crystal	space group	case	method	remark	result	expt.
tetragonal Cs2F4V	I4/mmm	(100) face, t_film = 6.3 Å	HSE06	not the ground state	computed band gap Eg 1.58 eV	-
wurtz-stannite CdCu2S4Si	-	-	optPBE-vdW	-	computed largest eigenvalue gap in the neighborhood of the Fermi level 1.110 eV; computed HOMO-LUMO gap 1.110 eV	band gap = 2.45 eV (wurtz-stannite, 300 K, indirect)
hexagonal Al3Sc2Zn	P63/mmc	substitutional Sn on the Zn site, substitution level 1/6	r²SCAN+D3(BJ)	-	electronic DOS in a window of about ±0.4 eV centered on the Fermi energy 0.605 states/eV per atom	-
Sr4AuGa	P4/mmm	-	PET-OMat-S (machine-learned potential)	-	elastic modulus C44 10.52 GPa; Poisson's ratio νH in the Hill approximation 0.261; isotropic aggregate VP 2.757 km/s; isotropic aggregate VS 1.567 km/s; θD from elastic constants 155.3 K	-
hexagonal Ga3NiRh2Zr3	P-62m	(10-10) face, t_film = 6.2 Å	PBEsol	-	γ_surf 2.21 J/m²	-
orthorhombic GaNiV4	Cmmm	-	HISS+SOC	-	computed band gap Eg 0.00 eV	-
orthorhombic Bi2CsPb2Rb	Imm2	(010) face, t_film = 7.0 Å	PBEsol	-	γ_surf 0.21 J/m²	-
matlockite-type BaBrF	-	substitutional Se on the Br site, substitution level 1/8	PBEsol+D3(BJ)	-	computed largest eigenvalue gap in the neighborhood of the Fermi level 3.567 eV; computed HOMO-LUMO gap 0.228 eV	undoped BaBrF (P4/nmm): optical gap = 7.6 eV (excitation spectrum threshold)
trigonal La3STe2	P-3m1	neutral S vacancy, 24-site supercell	N12	-	electronic DOS in a window of about ±0.4 eV centered on the Fermi energy 1.028 states/eV per atom	-
L21 GdInPd2	-	(110) face, t_film = 4.8 Å	PBEsol	-	workfunction 3.17 eV	-
monoclinic Cu4S5TeZr2	Cm	-	PBEsol	-	atomic volume 19.2 Å^3/atom	-
tetragonal Co6GeV	P4/mmm	-	r2SCAN	doubtful	electronic DOS in a window of about ±0.4 eV centered on the Fermi energy 0.851 states/eV per atom; spin polarization near the Fermi level -54.56 %; largest on-site spin moment 1.744 μ_B	-
CaMnF6	C2/m	-	HSEsol	-	computed band gap Eg 5.49 eV	-
tetragonal Cd4MnS4Se	I-4	(100) face, t_film = 18.3 Å	r2SCAN	-	electron affinity χ 4.71 eV	-
tetragonal GeMnPr	P4/nmm	-	r2SCAN	-	net magnetization 2.44 μB per atom	-
orthorhombic CuGa8Mg2	Cmmm	substitutional Sn on the Ga site (site 2 of 3), substitution level 1/24	mBEEF	-	electronic DOS in a window of about ±0.4 eV centered on the Fermi energy 0.345 states/eV per atom	-
tetragonal N5Nb2TiZr2	I4mm	substitutional Se on the N site (next to 2 Nb and 4 Zr), substitution level 1/25	PBEsol	-	substitution energy E_sub 5.34 eV	-
monoclinic Mo2Si6Ta	C2/m	-	MACE-MPA-0 (machine-learned potential)	-	wavenumber of the lowest-lying optical phonon at the Brillouin zone centre (negative if imaginary) 148.5 cm-1	-
Ag2HgBr4	Fmm2	-	HSE06	-	lattice parameter along the a axis 8.911 Å; cell parameter along the b axis 8.906 Å; c 12.15 Å; density ρ 5.071 g/cc; ⟨dNN⟩ 2.676 Å; mean separation ⟨d⟩ between mercury and its 4 closest neighbors 2.657 Å	-
cubic Li3O4Ta	I-43m	-	SCAN	-	hole conductivity effective mass (directional harmonic mean) 2.646 m₀	-
tetragonal PtRh2S4	I41/amd	substitutional Se on the S site, substitution level 1/16	r2SCAN	-	electronic DOS in a window of about ±0.4 eV centered on the Fermi energy 0.513 states/eV per atom	-
C15 LuRh2	Fd-3m	Ni substituting for Rh, 1 in 16	r²SCAN+rVV10	-	substitution energy E_sub 0.36 eV	-
monoclinic InNa3O8P2	C2/m	-	evGW@r²SCAN	-	computed largest eigenvalue gap in the neighborhood of the Fermi level 7.196 eV; computed HOMO-LUMO gap 7.196 eV	-
Ir3Co4	R-3m	-	SevenNet-l3i5 (machine-learned potential)	-	elastic modulus C44 112.5 GPa; Poisson's ratio νH in the Hill approximation 0.306; isotropic aggregate VP 5.455 km/s; isotropic aggregate VS 2.884 km/s; θD from elastic constants 411.0 K	-